DD-r2SCANH run on InGa2AlP4 [Amm2] finished: theoretical Eg^dir = 2.279 eV
TASK run on NaRhS2 (sodium rhodium sulfide) [P-3m1] finished: theoretical Eg^dir = 1.625 eV
LDA run on B4N2PAs [R3m], uniaxial strain ε = +0.8% along [11-20] (remark: doubtful: the gap is so narrow that the bands may be crossed or inverted) finished: theoretical Eg^dir = 0.859 eV
HSE06 run on LiSbTe2 [R-3m] finished: theoretical Eg^dir = 1.215 eV
HISS run on Pb3ZnSe4 (lead zinc selenide) [I-42m] finished: theoretical Eg^dir = 1.223 eV, reciprocal of the direction-averaged inverse hole effective mass = 0.475 m_0
HSE06 run on Tl3FBr2 [Immm] finished: theoretical Eg^dir = 2.849 eV
r2SCAN run on LiIrO2 (lithium iridium oxide) [P-3m1] finished: theoretical Eg^dir = 2.138 eV
HSE06 run on CsH2As [C2] finished: theoretical Eg^dir = 2.671 eV
PBEsol run on MgGeO3 ilmenite, (10-10)-plane biaxial strain: -3% finished: theoretical Eg^dir = 4.166 eV; vs measured: unstrained MgGeO3 (Pbca): optical gap = 5.68 eV (polycrystal, 295 K, diffuse reflectance)
DSH run on Al2InPAs2 [I-4m2] finished: theoretical Eg^dir = 2.100 eV
r2SCAN run on Cd6S2Te3Se [Cm] finished: theoretical Eg^dir = 0.558 eV
CAM-B3LYP run on Na2AuH5 (sodium gold hydride) [I4mm] finished: theoretical Eg^dir = 5.652 eV
M11 run on AuBO2 [Cc] finished: theoretical Eg^dir = 7.774 eV
r2SCAN run on LaAlSe2 (lanthanum aluminum selenide) [P2_1/m] finished: theoretical Eg^dir = 1.431 eV
HSE06 run on AlIn3SbP3 [Pmm2] finished: theoretical Eg^dir = 1.196 eV
HSEsol run on BaLa2O4 (barium lanthanum oxide) [Cmcm] finished: theoretical Eg^dir = 3.955 eV
r2SCAN run on ScBr2I [Cmcm] finished: theoretical Eg^dir = 1.825 eV
PBEsol run on Pb4Se3S [Cm], on the lattice of Sn4Se3S finished: theoretical Eg^dir = 1.173 eV
LDA run on ScAlO3 (scandium aluminum oxide) [Pmn2_1], lattice fixed to that of GaAlO3 finished: theoretical Eg^dir = 3.388 eV
r2SCAN+rVV10 run on Mg2C3 (magnesium carbide) [Pnnm] finished: theoretical Eg^dir = 2.953 eV
PBEsol run on Bi2TaNbO8 (bismuth tantalum niobium oxide) [P2] finished: theoretical Eg^dir = 2.388 eV
LDA run on TlSiP [R3m], on the lattice of AlSiP (remark: doubtful: the gap is so narrow that the bands may be crossed or inverted) finished: theoretical Eg^dir = 0.120 eV
PBEsol0 run on Sr4BaN2S2 [C2/m] finished: theoretical Eg^dir = 2.465 eV
B1WC run on Mg2CdZnO4 (magnesium cadmium zinc oxide) [R3m] finished: theoretical Eg^dir = 2.899 eV
DD-RSH-CAM run on AgRbI2O6 [Pm], lattice fixed to that of RbKI2O6 finished: theoretical Eg^dir = 4.302 eV
AM05 run on BaCu2S2 (barium copper sulfide) [I4_1/amd], (001)-plane biaxial strain: -3% finished: theoretical Eg^dir = 1.429 eV; vs measured: unstrained BaCu2S2 (α, Pnma): band gap = 2.3 eV
HSE06 run on BaMg2N2 (barium magnesium nitride) [P-3m1] finished: theoretical Eg^dir = 2.345 eV
HSE06 run on PbGaIO6 [P312] finished: theoretical Eg^dir = 3.525 eV
vdW-DF3-opt2 run on Al2In2SbAs3 [P-4m2], uniaxial strain ε = -0.75% along [001] (remark: doubtful: the gap is so narrow that the bands may be crossed or inverted) finished: theoretical Eg^dir = 0.144 eV
HSE06 run on ordered Al0.5In0.5O [I4mm], uniaxial strain ε = -2% along [110] finished: theoretical Eg^dir = 3.700 eV
CAM-B3LYP run on Sc2InGaN4 (scandium indium gallium nitride) [R3m] finished: theoretical Eg^dir = 5.949 eV
LDA run on CsKNaAs (cesium potassium sodium arsenide) [P-3m1] finished: theoretical Eg^dir = 0.416 eV